DFT results

Ti10PdPt (C2/m) by PBEsol -> incompressibility 138 GPa
fluorite-type SnO2 (Fm-3m) by MACE-MPA-0 (machine-learned potential) -> V/N 11.0 Å3/atom [expt.: SnO2 (P42/mnm): volume 11.97 Å³/atom (diffraction)]